DFT results

Hg7S5Se2 [R3m] was studied in PET-OMat-S+D3(BJ) (machine-learned potential), where its bulk modulus K equals 53 GPa.
AuBa2Cl8In [P4mm] was studied in PBE+D3(BJ), where its calculated energy gap equals 0.00 eV.
AsO8PY2 [I-42d] was studied in MACE-MPA-0 (machine-learned potential), where its lowest optical phonon frequency at Γ (imaginary shown as negative) equals 35.00 cm-1.
Within SevenNet-l3i5 (machine-learned potential), Mo2Si2Zr [I4/mmm] is found to have an average volume per atom of 16.7 Å3/atom.
Within GGA-PBEsol, Ge2Pt3 [Cmcm] (+2.4% uniaxial strain along [010]) is found to have a maximum first-shell bond length around platinum of 2.961 Å and an average lateral strain of -0.912 %.
Within LDA, CGe3Sn4 [Amm2] is found to have a calculated energy gap of 0.00 eV.
A sheet of AgInI2 (+1.6% uniaxial strain along a shortest lattice vector, other dimensions held) was studied in GGA-PBE, where its E_vac − E_VBM equals 5.63 eV.
rock-salt NbC [Fm-3m] (+0.75% biaxial strain in the (001) plane) was studied in GGA-PBE, where its lowest optical phonon frequency at Γ (imaginary shown as negative) equals 497.9 cm-1.
GeIr2Pt2Si [P3m1] was studied in GGA-PBE, where its DOS within ~0.2 eV of E_F equals 0.502 states/eV per atom.
ScHf3Al12 [P4mm] (-1% uniaxial strain along [001]) was studied in GGA-PBE, where its DOS within ~0.4 eV of E_F equals 0.297 states/eV per atom, its strain-induced change in total energy equals 0.911 meV/atom and its σ (uniaxial, tension positive) equals -1.822 GPa.
CMoNTi [R3m] was studied in SevenNet-0 (machine-learned potential) (remark: without LO-TO splitting), where its ω_max(Γ) equals 518 cm-1.
Within GGA-PBE, Ir3NiSi8 [Pmmm] (remark: doubtful: it includes the strain energy of another functional's geometry) is found to have a formation energy per atom of -0.47 eV per atom.
In2PSb [R3m] (at 8 GPa) was studied in r²SCAN+D3(BJ), where its calculated energy gap equals 0.00 eV.
Bi2PbY [P4/mmm] was studied in GGA-PBEsol, where its DOS within ~0.2 eV of E_F equals 0.557 states/eV per atom and its ⟨v_F⟩ equals 7.245 10⁵ m/s.
Within GGA-PBEsol, MoP2 [C2/m] (+2% uniaxial strain along [010], other dimensions held) is found to have a ⟨d_NN⟩ of 2.390 Å, a minimum first-shell distance around P of 2.207 Å and a maximum first-shell bond length around phosphorus of 2.747 Å.
Within GGA-PBEsol, AlSb [Pa-3] is found to have an average volume per atom of 26.6 Å3/atom. Experimentally, AlSb (F-43m) has a volume of 28.86 Å³/atom (diffraction).
Within PET-OMAD-S (machine-learned potential), rock-salt TeZn is found to have an average volume per atom of 22.7 Å3/atom. Experimentally, TeZn (F-43m) has a volume of 28.22 Å³/atom (diffraction).
Within r²SCAN, vacancy-ordered double perovskite Cs2SnCl6 [Fm-3m] (-0.75% biaxial strain in the (001) plane) is found to have an average volume per atom of 31.5 Å3/atom. Measurements on unstrained Cs2SnCl6 (Fm-3m) find a volume of 30.78 Å³/atom (diffraction).
Within GFN1-xTB (tight binding), SiSn [Imm2] (-1% uniaxial strain along [100]) is found to have an average volume per atom of 27.1 Å3/atom.
RbScNb2O6 [I-42m] was studied in MACE-MPA-0 (machine-learned potential), where its average volume per atom equals 12.8 Å3/atom.
Cd3ZnSSe3 [Pm] was studied in GGA-PBE, where its mass density equals 5.155 g/cm^3, its ⟨d_NN⟩ equals 2.530 Å, its unit-cell parameter a equals 6.954 Å, its unit cell dimension b equals 4.238 Å, its unit cell dimension c equals 7.340 Å and its β (conventional cell) equals 90.15 °.
Ge5Sn3 [P3m1] (-3% biaxial strain in the (11-20) plane) was studied in GGA-PBE, where its average volume per atom equals 27.3 Å3/atom.
Within GGA-PBEsol, Si3Sn [P2_1/m] (on the lattice of GeSi3) is found to have a lowest optical phonon frequency at Γ (imaginary shown as negative) of -66.83 cm-1.
orthorhombic MgN2Si [Pna2_1] (+1.2% uniaxial strain along [010]) was studied in GGA-PBEsol, where its average volume per atom equals 10.7 Å3/atom.